First-principles data

formula & space group & system & theory & cell volume per atom [A^3/atom] & experimental value \\
\hline
CuGaW$_{2}$O$_{8}$ & P2, monoclinic & - & DFT (PBEsol) & 11 & - \\
Cu$_{4}$TiS$_{4}$ & I$\bar{4}$2m, tetragonal & - & DFT-LDA & 16 & - \\
InAl$_{2}$P$_{3}$ & P3m1, trigonal & under biaxial strain of -3.6% in the (0001) plane & GFN1-xTB (tight binding) & 22 & - \\
K4CdAs2 & R-3m & - & PBE+D3 & 39 & volume 38.42 Å³/atom (diffraction) \\
LaRu2Cd2B & P4/mmm & - & r2SCAN meta-GGA & 18 & - \\
PtPdSi2 & P21/m & -1% uniaxial strain along [100] & DFT (PBEsol) & 15 & - \\
ordered GaSe$_{0.5}$S$_{0.5}$ & P$\bar{6}$m2, hexagonal & -2% axial strain in the [1$\bar{1}$00] direction & PET-OMAD-S+D3(BJ) (machine-learned potential) & 21 & - \\
CsLiS & P6$_{3}$/mmc, hexagonal & - & DFT (PBEsol) & 27 & - \\